NaCl-type aluminum phosphide was studied in GFN1-xTB (tight binding), where its cell volume per atom equals 17 Å^3/atom.
In₆GaAlN₈ [P3m1] was studied in DFT-PBE (remark: doubtful: it includes the strain energy of another functional's geometry), where its formation energy from the elements equals -0.1 eV atom⁻¹.
Within PET-OMat-S (machine-learned potential), Co₃NiSn₂ [Amm2] is found to have a formation energy from the elements of 0.1 eV atom⁻¹.
Within DFT-PBE, ZrGeSiO₆ [P2] (remark: doubtful) is found to have a harmonic mean of the directional hole effective masses of 2.690 m_0.
LaZnSn [Ima2] (+0.8% uniaxial strain along [010]) was studied in revPBE, where its DOS within ~0.2 eV of EF equals 0.551 states/eV per atom.
Experiment gives KTaO3 (Pm-3m) a band gap of 3.5 eV (perovskite, approximate). Within DFT (LDA), potassium tantalate [Pm3̄m] is found to have a calculated bandgap of 2.0 eV.
Within DFT (LDA), alpha-Ga4GeO8 [C2/m] is found to have an effective mass of electrons of 0.26 m_0.
Na₄MoWO₈ [F4̄3m] (-1.2% uniaxial strain along [110]) was studied in DFT-PBEsol, where its strain energy equals 0.532 meV atom⁻¹ and its uniaxial stress (+ tensile, − compressive) equals -0.909 GPa.
Within DFT-PBEsol, RhSn [P6₃/mmc] is found to have a D(EF) of 0.364 states/eV per atom and an average Fermi velocity of 7.905 10⁵ m/s.
Zn₃P₂O₈ [C2/c] (+2.4% uniaxial strain along [001], other dimensions held) was studied in DFT-PBE, where its strain energy equals 1.163 meV atom⁻¹ and its uniaxial stress (+ tensile, − compressive) equals 1.544 GPa.
CdZnS₂ [P4̄m2] (+2.25% biaxial strain in the (001) plane) was studied in DFT-PBEsol, where its strain along the (001) plane normal equals -3.049 %.
Within r²SCAN+rVV10, TiSnSe₄ [P3m1] is found to have a VRH shear modulus G of 19.66 GPa, an E_Hill of 49.60 GPa, a single-crystal elastic constant C11 of 117.8 GPa, a single-crystal elastic constant C12 of 29.84 GPa and a single-crystal elastic constant C13 of 11.21 GPa.
Experimentally, La2O3 (C-form, Ia-3) has an optical gap of 5.6 eV (film, onset of strong absorption, UV absorption edge). A-lanthanum oxide was studied in PBE0, where its calculated minimum direct band gap equals 6.240 eV.
Experiment gives SnO2 (rutile, P42/mnm) a band gap of 3.7 eV (0 K). SnO2 [P3221] was studied in PBE0@PBE, where its calculated minimum direct band gap equals 4.019 eV.
As measured, Ba0.5Sr0.5TiO3 (alloy, Pm-3m) has an optical gap of 3.96 eV (film). Within HSEsol, BST50 [R3m] is found to have a calculated bandgap of 3.7 eV.
Measurements on PtSi (Pnma) find a formation enthalpy of -120 kJ/mol (298.15 K). MnP-type platinum silicide was studied in SevenNet-l3i5 (machine-learned potential), where its formation energy from the elements equals -0.7 eV atom⁻¹.
ScFeS₃ [Pm3̄m] was studied in AM05 (remark: doubtful: it includes the strain energy of another functional's geometry), where its formation energy from the elements equals -0.4 eV atom⁻¹.
HZO [Pmmn] (+1% uniaxial strain along [100]) was studied in SevenNet-0 (machine-learned potential), where its strain energy equals 0.687 meV atom⁻¹ and its uniaxial stress (+ tensile, − compressive) equals 1.912 GPa.
Within DFT-PBEsol, CsCNS [Pnma] (+1% biaxial strain in the (001) plane) is found to have a strain energy of 0.184 meV atom⁻¹ and an average of the two in-plane principal stresses (tension taken as positive) of 0.192 GPa.
Na₆ZnSn₂ [C2/m] (-1.6% biaxial strain in the (010) plane) was studied in DFT (r2SCAN), where its strain energy equals 2.389 meV atom⁻¹ and its average of the two in-plane principal stresses (tension taken as positive) equals -0.684 GPa.
Hf3VB4 [Pm] was studied in DFT-PBE, where its average distance from the Hf site to its 7 nearest neighbors equals 2.521 Å.
Within DFT-PBEsol, VS2 [Pa-3] (+2% biaxial strain in the (001) plane, other dimensions held) is found to have a net magnetization of 0.5 μB per atom.
In the lab, Ni (fcc, Fm-3m) shows a density of 8.9 g/cm³ (298 K). nickel [Fm3̄m] (spins alternating (111) planes) was studied in DFT-PBE, where its density equals 8.995 g/cm^3 and its mean nearest-neighbour distance equals 2.482 Å.
Within HSEsol, Pb₃Ti₂SnO₉ [P4/mmm] is found to have a calculated minimum direct band gap of 2.902 eV.